DFT results

## CoNi2RuSi8 (P4/mmm, tetragonal)
GFN1-xTB (tight binding) results
polycrystalline shear modulus in the Voigt-Reuss-Hill approximation: 16.25 GPa
E_VRH: 46.63 GPa
frequency of the highest optical mode at Γ in the computed cell: 370.9 1/cm
ΔH_mix relative to Ni3RuSi8 (Pm-3m) and Co3RuSi8 (Pm-3m): -12.69 meV/atom
Poisson's ratio from the Hill-averaged bulk and shear moduli: 0.435

## CsRbNaScF6 (F-43m, cubic)
LDA results
polycrystalline shear modulus in the Voigt-Reuss-Hill approximation: 30.34 GPa
E_VRH: 76.36 GPa
ΔH_mix relative to Rb2NaScF6 (Fm-3m) and Cs2NaScF6 (Fm-3m): 3.310 meV/atom

## LaYCl6 (P-6)
PET-OMat-S+D3(BJ) (machine-learned potential) results
polycrystalline shear modulus in the Voigt-Reuss-Hill approximation: 20.11 GPa
E_VRH: 51.22 GPa
frequency of the highest optical mode at Γ in the computed cell: 261.2 1/cm
Poisson's ratio from the Hill-averaged bulk and shear moduli: 0.273
aggregate compressional wave velocity VP: 4.168 km s⁻¹
transverse acoustic velocity vT in polycrystalline form: 2.328 km s⁻¹

## fcc platinum
EAM (force field) results
polycrystalline shear modulus in the Voigt-Reuss-Hill approximation: 62.13 GPa
E_VRH: 173.6 GPa
elastic stiffness c11: 341.8 GPa
elastic stiffness c12: 250.0 GPa
elastic stiffness c44: 76.08 GPa
Poisson's ratio from the Hill-averaged bulk and shear moduli: 0.397
experiment: shear modulus 61 GPa (polycrystal, 291 K, pure, cast), Young's modulus 172 GPa (fcc), C11 346.7 GPa (single crystal, 300 K), C12 250.7 GPa (single crystal, 300 K), C44 76.5 GPa (fcc), Poisson's ratio 0.397

## AlInP6O18 (P1, triclinic)
MACE-MPA-0 (machine-learned potential) results
polycrystalline shear modulus in the Voigt-Reuss-Hill approximation: 44.95 GPa
E_VRH: 107.0 GPa
frequency of the highest optical mode at Γ in the computed cell: 1276 1/cm
ΔH_mix relative to InP3O9 (Cc) and AlP3O9 (Cc): 0.414 meV/atom
Poisson's ratio from the Hill-averaged bulk and shear moduli: 0.190
aggregate compressional wave velocity VP: 6.248 km s⁻¹

## Y2Sc5InN8 (Cmmm, orthorhombic)
PBEsol results
polycrystalline shear modulus in the Voigt-Reuss-Hill approximation: 134.6 GPa
E_VRH: 328.0 GPa
Poisson's ratio from the Hill-averaged bulk and shear moduli: 0.219

## In3P2As (Imm2)
RPBE results
polycrystalline shear modulus in the Voigt-Reuss-Hill approximation: 27.95 GPa
E_VRH: 70.48 GPa
Poisson's ratio from the Hill-averaged bulk and shear moduli: 0.261
Vickers hardness HV from an empirical formula: 4.220 GPa
aggregate compressional wave velocity VP: 4.316 km s⁻¹
transverse acoustic velocity vT in polycrystalline form: 2.454 km s⁻¹

## CaGa2GeTe (P6_3mc, hexagonal)
PBE results
polycrystalline shear modulus in the Voigt-Reuss-Hill approximation: 24.69 GPa
E_VRH: 61.29 GPa
elastic stiffness c11: 81.60 GPa
elastic stiffness c12: 21.96 GPa
elastic stiffness c13: 20.65 GPa
elastic stiffness c33: 67.09 GPa

## WPN (P3m1, trigonal)
PBE results
polycrystalline shear modulus in the Voigt-Reuss-Hill approximation: 146.9 GPa
E_VRH: 366.4 GPa
ΔH_mix relative to WN2 (P-6m2) and WP2 (P-6m2): -50.07 meV/atom
Poisson's ratio from the Hill-averaged bulk and shear moduli: 0.247
aggregate compressional wave velocity VP: 6.551 km s⁻¹
transverse acoustic velocity vT in polycrystalline form: 3.799 km s⁻¹

## ordered Si1.5Ge0.5C (Pm, monoclinic)
PET-OMat-S (machine-learned potential) results
polycrystalline shear modulus in the Voigt-Reuss-Hill approximation: 91.18 GPa
E_VRH: 222.9 GPa
frequency of the highest optical mode at Γ in the computed cell: 698.6 1/cm
ΔH_mix relative to SiGe (Pm) and SiC (Pm): 13.01 meV/atom

## Sc2AlN3 (I4/mmm, tetragonal)
PET-OMat-S+D3(BJ) (machine-learned potential) results
polycrystalline shear modulus in the Voigt-Reuss-Hill approximation: 164.9 GPa
E_VRH: 394.4 GPa

## SrZrPd2Sb2 (R3m, rhombohedral)
SevenNet-0 (machine-learned potential) results
polycrystalline shear modulus in the Voigt-Reuss-Hill approximation: 19.16 GPa
E_VRH: 51.74 GPa
elastic stiffness c11: 99.55 GPa
elastic stiffness c12: 57.39 GPa
elastic stiffness c13: 41.97 GPa
elastic stiffness c33: 61.49 GPa

## BaSr2Sc2S6 (I4mm, tetragonal)
PET-MAD-S 1.6 (machine-learned potential) results
polycrystalline shear modulus in the Voigt-Reuss-Hill approximation: 23.06 GPa
E_VRH: 60.42 GPa
frequency of the highest optical mode at Γ in the computed cell: 427.9 1/cm

## TiTa2NbC4 (P2/m)
PET-OMAD-S (machine-learned potential) results
polycrystalline shear modulus in the Voigt-Reuss-Hill approximation: 154.9 GPa
E_VRH: 391.9 GPa
Poisson's ratio from the Hill-averaged bulk and shear moduli: 0.265

## AuCu3Sn4 (C2/m, monoclinic)
PET-OMat-S (machine-learned potential) results
polycrystalline shear modulus in the Voigt-Reuss-Hill approximation: 30.60 GPa
E_VRH: 80.96 GPa

## aluminium antimonide (AlSb) (F-43m, cubic)
PBE results
polycrystalline shear modulus in the Voigt-Reuss-Hill approximation: 29.16 GPa
E_VRH: 73.23 GPa
elastic stiffness c11: 77.40 GPa
elastic stiffness c12: 36.26 GPa
elastic stiffness c44: 36.83 GPa
Poisson's ratio from the Hill-averaged bulk and shear moduli: 0.256
experiment: shear modulus 31.9 GPa, Young's modulus 79.4 GPa (zincblende, isotropic polycrystal average), C11 89.4 GPa (ZnS type, single crystal, adiabatic), C12 43.41 GPa (single crystal, 298 K), C44 40.76 GPa, Poisson's ratio 0.268 (isotropic average of measured elastic constants)

## HfSn2S4Se2 (Cm, monoclinic)
PET-OMAD-S+D3(BJ) (machine-learned potential) results
polycrystalline shear modulus in the Voigt-Reuss-Hill approximation: 25.57 GPa
E_VRH: 64.05 GPa
Poisson's ratio from the Hill-averaged bulk and shear moduli: 0.253

## InAlS3 (Cm, monoclinic)
PET-OMAD-S (machine-learned potential) results
polycrystalline shear modulus in the Voigt-Reuss-Hill approximation: 28.56 GPa
E_VRH: 74.86 GPa
frequency of the highest optical mode at Γ in the computed cell: 438.4 1/cm

## SrCaIr2O6 (Amm2, orthorhombic)
SevenNet-l3i5 (machine-learned potential) results
polycrystalline shear modulus in the Voigt-Reuss-Hill approximation: 61.27 GPa
E_VRH: 161.6 GPa
frequency of the highest optical mode at Γ in the computed cell: 614.9 1/cm
ΔH_mix relative to CaIrO3 (Cmcm) and SrIrO3 (Cmcm): 6.585 meV/atom
Poisson's ratio from the Hill-averaged bulk and shear moduli: 0.319
aggregate compressional wave velocity VP: 5.269 km s⁻¹

## zinc germanium dinitride (ZnGeN2) (R3m, rhombohedral)
PBEsol results
polycrystalline shear modulus in the Voigt-Reuss-Hill approximation: 77.26 GPa
E_VRH: 200.7 GPa
elastic stiffness c11: 289.0 GPa
elastic stiffness c12: 124.9 GPa
elastic stiffness c13: 86.67 GPa
elastic stiffness c33: 319.5 GPa

## ordered Sc0.5In0.5N (Pmm2, orthorhombic)
PET-OMat-S+D3(BJ) (machine-learned potential) results
polycrystalline shear modulus in the Voigt-Reuss-Hill approximation: 112.5 GPa
E_VRH: 280.2 GPa
Poisson's ratio from the Hill-averaged bulk and shear moduli: 0.246

## HfNb2TiC4 (C2/m, monoclinic)
SevenNet-l3i5 (machine-learned potential) results
polycrystalline shear modulus in the Voigt-Reuss-Hill approximation: 168.1 GPa
E_VRH: 413.3 GPa
Poisson's ratio from the Hill-averaged bulk and shear moduli: 0.229
aggregate compressional wave velocity VP: 7.565 km s⁻¹
transverse acoustic velocity vT in polycrystalline form: 4.484 km s⁻¹
elastic Debye temperature θD: 656.5 K

## zincblende Si0.5Ge0.5
GFN1-xTB (tight binding) results
polycrystalline shear modulus in the Voigt-Reuss-Hill approximation: 39.17 GPa
E_VRH: 100.4 GPa
mixing enthalpy (reference states: Ge and Si, both in space group Fd-3m): -50.24 meV/atom
Poisson's ratio from the Hill-averaged bulk and shear moduli: 0.281
aggregate compressional wave velocity VP: 5.965 km s⁻¹
transverse acoustic velocity vT in polycrystalline form: 3.292 km s⁻¹

## Cd2Hg2ZnTe5 (R3m, rhombohedral)
rev-vdW-DF2 results
polycrystalline shear modulus in the Voigt-Reuss-Hill approximation: 11.50 GPa
E_VRH: 31.09 GPa
elastic stiffness c11: 55.60 GPa
elastic stiffness c12: 28.41 GPa
elastic stiffness c13: 25.06 GPa

## PtCu4 (R-3m, rhombohedral)
MEAM (force field) results
polycrystalline shear modulus in the Voigt-Reuss-Hill approximation: 51.74 GPa
E_VRH: 140.7 GPa
elastic stiffness c11: 274.2 GPa
elastic stiffness c12: 139.1 GPa
elastic stiffness c13: 118.5 GPa
elastic stiffness c33: 219.0 GPa

## Al5BN6 (P-62m)
rev-vdW-DF2 results
polycrystalline shear modulus in the Voigt-Reuss-Hill approximation: 46.74 GPa
E_VRH: 121.9 GPa
Poisson's ratio from the Hill-averaged bulk and shear moduli: 0.304

## In2GaN3 (Cm, monoclinic)
r2SCAN+D3(BJ)-ATM results
polycrystalline shear modulus in the Voigt-Reuss-Hill approximation: 69.71 GPa
E_VRH: 182.3 GPa
Poisson's ratio from the Hill-averaged bulk and shear moduli: 0.308
Vickers hardness HV from an empirical formula: 10.53 GPa
aggregate compressional wave velocity VP: 6.094 km s⁻¹
transverse acoustic velocity vT in polycrystalline form: 3.211 km s⁻¹

## PdNi3Si4 (Pm, monoclinic)
MACE-MPA-0 (machine-learned potential) results
polycrystalline shear modulus in the Voigt-Reuss-Hill approximation: 69.69 GPa
E_VRH: 182.4 GPa

## L12 PdPt3
EAM (force field) results
polycrystalline shear modulus in the Voigt-Reuss-Hill approximation: 64.08 GPa
E_VRH: 178.8 GPa
frequency of the highest optical mode at Γ in the computed cell: 182.5 1/cm
mixing enthalpy (reference states: Pt and Pd, both in space group Fm-3m): 2.102 meV/atom
Poisson's ratio from the Hill-averaged bulk and shear moduli: 0.395
aggregate compressional wave velocity VP: 4.378 km s⁻¹

## SnGe3S6Se2 (R-3m, rhombohedral)
PET-OMAD-S (machine-learned potential) results
polycrystalline shear modulus in the Voigt-Reuss-Hill approximation: 31.48 GPa
E_VRH: 77.63 GPa
elastic stiffness c11: 97.73 GPa
elastic stiffness c12: 26.76 GPa
elastic stiffness c13: 21.64 GPa
elastic stiffness c33: 100.8 GPa

## Ta2VCo6Ni3 (R3m, rhombohedral)
SevenNet-0 (machine-learned potential) results
polycrystalline shear modulus in the Voigt-Reuss-Hill approximation: 57.60 GPa
E_VRH: 159.3 GPa
frequency of the highest optical mode at Γ in the computed cell: 268.2 1/cm
ΔH_mix relative to VCo2Ni (R-3m) and TaCo2Ni (R-3m): 22.46 meV/atom
Poisson's ratio from the Hill-averaged bulk and shear moduli: 0.383
aggregate compressional wave velocity VP: 5.244 km s⁻¹

## Zn2SnGeS6 (R3)
PET-MAD-S 1.6+D3(BJ) (machine-learned potential) results
polycrystalline shear modulus in the Voigt-Reuss-Hill approximation: 27.80 GPa
E_VRH: 75.69 GPa
frequency of the highest optical mode at Γ in the computed cell: 366.1 1/cm